K2MgCdP2 in P-4m2, #115 was studied in PET-OMAD-S (machine-learned potential), where its elastic tensor component C44 equals 15.34 GPa, its ν (Hill average) equals 0.230, its longitudinal wave velocity of the polycrystalline aggregate equals 4.349 km s⁻¹, its transverse wave speed c_T in a polycrystalline solid equals 2.576 km s⁻¹ and its Debye temperature (elastic) equals 292.1 K.
RbSnInBr6 in P312, #149 was studied in r2SCAN, where its elastic tensor component C44 equals 5.63 GPa, its Γ-point frequency of the computational cell's topmost phonon branch equals 177.0 1/cm, its ν (Hill average) equals 0.373, its longitudinal wave velocity of the polycrystalline aggregate equals 2.075 km s⁻¹, its transverse wave speed c_T in a polycrystalline solid equals 0.935 km s⁻¹ and its Debye temperature (elastic) equals 92.38 K.
Within MACE-MPA-0 (machine-learned potential), Rb2KTcO4 in I-4, #82 is found to have an elastic tensor component C44 of 6.86 GPa, a ν (Hill average) of 0.361, a longitudinal wave velocity of the polycrystalline aggregate of 3.187 km s⁻¹, a transverse wave speed c_T in a polycrystalline solid of 1.487 km s⁻¹ and a Debye temperature (elastic) of 179.2 K.
LiMg2GaS4 in I-42m was studied in SevenNet-0 (machine-learned potential), where its elastic tensor component C44 equals 29.70 GPa, its ν (Hill average) equals 0.308, its longitudinal wave velocity of the polycrystalline aggregate equals 5.524 km s⁻¹, its transverse wave speed c_T in a polycrystalline solid equals 2.909 km s⁻¹ and its Debye temperature (elastic) equals 346.5 K.
CaMg2Cd3 in P4/mmm, #123 was studied in MACE-MPA-0 (machine-learned potential), where its elastic tensor component C44 equals 26.96 GPa and its ν (Hill average) equals 0.304.
KNaAu2Te2 in P-3m1, #164 was studied in PBEsol, where its elastic tensor component C44 equals 8.94 GPa, its ν (Hill average) equals 0.297, its longitudinal wave velocity of the polycrystalline aggregate equals 2.794 km s⁻¹, its transverse wave speed c_T in a polycrystalline solid equals 1.500 km s⁻¹ and its Debye temperature (elastic) equals 163.9 K.
SrCo3O4 in P4/mmm, #123 was studied in SevenNet-l3i5 (machine-learned potential), where its elastic tensor component C44 equals 14.63 GPa, its Γ-point frequency of the computational cell's topmost phonon branch equals 511.4 1/cm, its ν (Hill average) equals 0.364, its longitudinal wave velocity of the polycrystalline aggregate equals 5.262 km s⁻¹, its transverse wave speed c_T in a polycrystalline solid equals 2.430 km s⁻¹ and its Debye temperature (elastic) equals 335.7 K.
Within PET-OMAD-S (machine-learned potential), Rb2MgGeTe4 in I-42m, #121 is found to have an elastic tensor component C44 of 9.28 GPa, a ν (Hill average) of 0.250, a longitudinal wave velocity of the polycrystalline aggregate of 2.588 km s⁻¹, a transverse wave speed c_T in a polycrystalline solid of 1.495 km s⁻¹ and a Debye temperature (elastic) of 152.5 K.
When SnAs (Fm-3m) is measured, the Debye temperature is 235 K (calorimetric). Within PET-OMAD-S (machine-learned potential), SnAs in P63/mmc, #194 is found to have an elastic tensor component C44 of 41.94 GPa, a ν (Hill average) of 0.302, a longitudinal wave velocity of the polycrystalline aggregate of 3.971 km s⁻¹, a transverse wave speed c_T in a polycrystalline solid of 2.115 km s⁻¹ and a Debye temperature (elastic) of 244.8 K.
Within PBEsol, Y3Sc2Al2N7 in R-3m, #166 is found to have an elastic tensor component C44 of 123.2 GPa, a ν (Hill average) of 0.251, a longitudinal wave velocity of the polycrystalline aggregate of 8.252 km s⁻¹, a transverse wave speed c_T in a polycrystalline solid of 4.757 km s⁻¹ and a Debye temperature (elastic) of 693.1 K.
Al2NP in R3m, #160 was studied in vdW-DF-C09, where its elastic tensor component C44 equals 49.68 GPa, its ν (Hill average) equals 0.284, its empirical-model Hv equals 8.347 GPa, its longitudinal wave velocity of the polycrystalline aggregate equals 8.259 km s⁻¹, its transverse wave speed c_T in a polycrystalline solid equals 4.539 km s⁻¹ and its Debye temperature (elastic) equals 606.6 K.
BeCdSn2As4 in I-4, #82 was studied in PET-OMAD-S (machine-learned potential), where its elastic tensor component C44 equals 36.13 GPa, its ν (Hill average) equals 0.293, its longitudinal wave velocity of the polycrystalline aggregate equals 4.150 km s⁻¹, its transverse wave speed c_T in a polycrystalline solid equals 2.245 km s⁻¹ and its Debye temperature (elastic) equals 255.9 K.
Within PET-OMat-S (machine-learned potential), RuCoGa2 in P4/mmm, #123 is found to have an elastic tensor component C44 of 97.04 GPa, a ν (Hill average) of 0.298, a longitudinal wave velocity of the polycrystalline aggregate of 5.576 km s⁻¹, a transverse wave speed c_T in a polycrystalline solid of 2.994 km s⁻¹ and a Debye temperature (elastic) of 422.7 K.
MgYScHfO6 in R3, #146 was studied in PBEsol, where its elastic tensor component C44 equals 73.31 GPa, its Γ-point frequency of the computational cell's topmost phonon branch equals 660.5 1/cm, its excess enthalpy over a mechanical mixture of R3 MgY2HfO6 and R3 MgSc2HfO6 equals 15.54 meV per atom, its ν (Hill average) equals 0.295, its longitudinal wave velocity of the polycrystalline aggregate equals 6.452 km s⁻¹ and its transverse wave speed c_T in a polycrystalline solid equals 3.481 km s⁻¹.
Hf2SnS5Se in P3m1 was studied in SevenNet-0+D3(BJ) (machine-learned potential), where its elastic tensor component C44 equals 10.95 GPa and its ν (Hill average) equals 0.277.
Within PET-OMat-S (machine-learned potential), Sr2AuSb in P4/mmm, #123 is found to have an elastic tensor component C44 of 17.46 GPa, a ν (Hill average) of 0.264, a longitudinal wave velocity of the polycrystalline aggregate of 3.080 km s⁻¹, a transverse wave speed c_T in a polycrystalline solid of 1.745 km s⁻¹ and a Debye temperature (elastic) of 183.6 K.
Within PET-OMat-S (machine-learned potential), Ti2NbIn in P4/mmm, #123 is found to have an elastic tensor component C44 of 65.94 GPa, a ν (Hill average) of 0.331, a longitudinal wave velocity of the polycrystalline aggregate of 4.789 km s⁻¹, a transverse wave speed c_T in a polycrystalline solid of 2.405 km s⁻¹ and a Debye temperature (elastic) of 303.1 K.
Within MACE-MPA-0 (machine-learned potential), Hg2Zn2SSe3 in R3m, #160 is found to have an elastic tensor component C44 of 13.45 GPa, a ν (Hill average) of 0.345, a longitudinal wave velocity of the polycrystalline aggregate of 3.314 km s⁻¹, a transverse wave speed c_T in a polycrystalline solid of 1.611 km s⁻¹ and a Debye temperature (elastic) of 181.4 K.
Within SOGGA11, MgTiPtCu in F-43m, #216 is found to have an elastic tensor component C44 of 78.94 GPa, a ν (Hill average) of 0.336, a longitudinal wave velocity of the polycrystalline aggregate of 4.702 km s⁻¹, a transverse wave speed c_T in a polycrystalline solid of 2.339 km s⁻¹ and a Debye temperature (elastic) of 312.4 K.
Within EAM (force field), Pd2Ni in I4/mmm, #139 is found to have an elastic tensor component C44 of 76.09 GPa, a ν (Hill average) of 0.366, a longitudinal wave velocity of the polycrystalline aggregate of 4.638 km s⁻¹, a transverse wave speed c_T in a polycrystalline solid of 2.133 km s⁻¹ and a Debye temperature (elastic) of 299.0 K.
ZrGe in Fm-3m was studied in PBEsol, where its elastic tensor component C44 equals 24.14 GPa, its ν (Hill average) equals 0.316, its longitudinal wave velocity of the polycrystalline aggregate equals 5.229 km s⁻¹, its transverse wave speed c_T in a polycrystalline solid equals 2.712 km s⁻¹ and its Debye temperature (elastic) equals 333.8 K.
Within PET-OMAD-S (machine-learned potential), Cd4MgTe5 in I-4m2, #119 is found to have an elastic tensor component C44 of 17.42 GPa, a ν (Hill average) of 0.357, a longitudinal wave velocity of the polycrystalline aggregate of 3.203 km s⁻¹, a transverse wave speed c_T in a polycrystalline solid of 1.511 km s⁻¹ and a Debye temperature (elastic) of 156.2 K.
HfZrSe2Te2 in P-6m2, #187 was studied in rVV10, where its elastic tensor component C44 equals 4.09 GPa and its ν (Hill average) equals 0.345.
W2IrPt in I4/mmm, #139 was studied in MACE-MPA-0 (machine-learned potential), where its elastic tensor component C44 equals 207.6 GPa, its ν (Hill average) equals 0.268, its longitudinal wave velocity of the polycrystalline aggregate equals 5.382 km s⁻¹, its transverse wave speed c_T in a polycrystalline solid equals 3.032 km s⁻¹ and its Debye temperature (elastic) equals 405.1 K.